Calculated properties

With DFT (PBE), we obtain for Sr3ReH7 [P6_3/mmc] a volume of 15.7 Å³/atom.
With r2SCAN meta-GGA, we obtain for NaBaNbBiO6 [F-43m] (at p = 12 GPa) a volume of 13.7 Å³/atom.
As measured, PbSnO3 (Fd-3m) at ambient pressure has a volume of 15.39 Å³/atom (diffraction). With PET-OMat-S (machine-learned potential), we obtain for cubic perovskite PbSnO3 (4 GPa, initial space group Pm-3m) a volume of 13.7 Å³/atom.
Calculations on Zr3Si3N8 [Pm] with PET-MAD-S 1.6 (machine-learned potential) yield a volume of 13.4 Å³/atom.
Calculations on InAlPSb [P3m1] with PET-OMat-S (machine-learned potential) yield a volume of 28.2 Å³/atom.
With rVV10, we obtain for GeSc2S2Te2 [R3m] a volume of 26.3 Å³/atom.
Calculations on VW2MoSi8 [P2/m] (-1% biaxial strain in the (010) plane) with PET-MAD-S 1.6 (machine-learned potential) yield a volume of 12.9 Å³/atom.
With r2SCAN meta-GGA, we obtain for GeSi2 [Imm2] (at p = 2 GPa) a volume of 20.4 Å³/atom.
With DFT (PBE), we obtain for Mg3Al2N4 [C2/c] (-1.2% uniaxial deformation along [100]) a volume of 11.0 Å³/atom.
Experiment gives CoO (Fm-3m) a volume of 9.68 Å³/atom (diffraction). With DFT (PBEsol), we obtain for CoO [R3m] a volume of 10.6 Å³/atom.
Calculations on Cu2NF [P-4m2] (at p = 15 GPa) with r2SCAN+rVV10 yield a volume of 10.3 Å³/atom.
Experimentally, unstrained SrMoO4 (I41/a) has a volume of 14.64 Å³/atom (298 K, diffraction). Calculations on scheelite-type SrMoO4 [I41/a] (+1% uniaxial strain along [001]) with PET-MAD-S 1.6 (machine-learned potential) yield a volume of 14.7 Å³/atom.
With DFT (PBEsol), we obtain for FePtNi2 [Pmma] a volume of 12.0 Å³/atom.
Calculations on Pd2HgAg [C2/m] (-1% equibiaxial strain in (010)) with DFT (PBEsol) yield a volume of 16.1 Å³/atom.
Calculations on Sc8InGaN10 [P-1] with MACE-MPA-0 (machine-learned potential) yield a volume of 11.4 Å³/atom.
Measurements on Ir (Fm-3m) at ambient pressure find a volume of 14.15 Å³/atom (diffraction). With DFT-LDA, we obtain for hcp Ir (at p = 15 GPa) a volume of 13.6 Å³/atom.